crystal & symmetry & system & functional & remark & mean atomic volume [Å^3/atom] & experimental value \\
\hline
wurtzite GaSb & P6_3mc & uniaxially strained by -1% along [11-20] & r²SCAN & doubtful: the cell may not be fully relaxed & 28.6 & - \\
WMo3S8 & P-6m2 & +0.5% biaxial strain in the (0001) plane & PBE+D3(BJ) & - & 17.4 & - \\
RhPt & R-3m & -4.5% biaxial strain in the (10-10) plane & PBEsol & - & 13.7 & - \\
CoAgO2 & R-3m & - & PBE+U & - & 10.8 & - \\
RuAs4 & P2_1/c & - & PET-MAD-S 1.6 (machine-learned potential) & - & 18.9 & - \\
HgAsSe2 & R-3m & - & r2SCAN+rVV10 & - & 22.8 & - \\
TiHfLaKO6 & F-43m & at 2 gigapascals & PBEsol & - & 12.5 & - \\
Al3Ga3P5As & Pmm2 & - & GFN1-xTB (tight binding) & - & 22.0 & - \\
ScNbSi2 & Pmn21 & +1.2% biaxial strain in the (010) plane & PET-MAD-S 1.6 (machine-learned potential) & - & 16.6 & - \\
MnPb3Se2Te2 & Pm & - & r²SCAN & not the ground state & 31.6 & - \\
InGa3O6 & Cm & - & GFN1-xTB (tight binding) & - & 11.9 & - \\
Li6MgF8 & Fm-3m & - & PET-MAD-S 1.6 (machine-learned potential) & - & 9.0 & - \\
Sn4SSe2Te & Pmm2 & - & MACE-MPA-0 (machine-learned potential) & - & 29.0 & - \\
Ni3W2Si & P6_3/mmc & - & SevenNet-l3i5 (machine-learned potential) & - & 12.3 & - \\
Ta2Se5 & P2/m & - & PBE & - & 28.8 & - \\
Mg4PCl5 & P-62m & - & PBE & - & 25.1 & - \\
Co2LaGe2 & I4/mmm & - & PET-OMat-S (machine-learned potential) & - & 17.3 & - \\
Pd4GeSi3 & R3 & - & PBEsol & - & 14.4 & - \\
Cs3PBr6 & Fm-3m & - & PBE & - & 43.1 & - \\
Si2GeSn & P-4m2 & -1% equibiaxial strain in (001) & MS2 & - & 23.8 & - \\
cubic NbSrO3 & - & - & PBEsol & - & 13.1 & NbSrO3 (Pnma): volume = 13.07 Å³/atom (diffraction) \\
MnCr2S4 & C2/m & -1.2% uniaxial strain along [010] & PBEsol & - & 15.6 & unstrained MnCr2S4 (Fd-3m): volume = 18.45 Å³/atom (diffraction) \\
Bi2Se3 & Pnma & -1% equibiaxial strain in (100) & CHGNet 0.3.0+D3(BJ) (machine-learned potential) & - & 26.1 & unstrained Bi2Se3 (Pnma): volume = 28.11 Å³/atom (diffraction) \\
InAg2 & P6_3/mmc & - & PBEsol & - & 18.4 & - \\